* HfTa2AlC4 (hafnium tantalum aluminum carbide) in No. 47: DFT-PBEsol compression modulus 286 GPa
* C7Ge3Si4 in No. 160: r2SCAN+rVV10+SOC E_f -0.1 eV per atom
* Ni5Al3 intermetallic in No. 65, biaxial ε_∥ = +1%, (010) plane: DFT-r2SCAN distance from nickel to the furthest atom in its first coordination sphere 2.962 Å, ε_zz (z normal to the (010) plane) -1.065 %
* table salt (NaCl) in No. 194: PET-OMat-S (machine-learned potential) mean atomic volume 28 Å³ per atom [measured: NaCl (Fm-3m): volume 22.19 Å³/atom (diffraction)]
* Mn3Ge (manganese germanide) in No. 139, biaxial ε_∥ = -1%, (100) plane: PBEsol+DMFT (remark: not the ground state) maximum long-time d-shell magnetic moment in the paramagnetic phase 1.999 Bohr magnetons, largest unscreened (instantaneous) d-shell local moment 2.613 Bohr magnetons
* Be3HgS2Se2 in No. 42: B3PW91 mean atomic volume 18 Å³ per atom
* ordered Cd0.25Zn0.75S0.75Te0.25 in No. 8, under uniaxial strain of -1.5% in the [100] direction: DFT-PBEsol mean atomic volume 22 Å³ per atom
* AgAsO4Zn in No. 63: DFT-PBEsol (remark: doubtful) directionally averaged hole effective mass (harmonic mean) 1.399 m0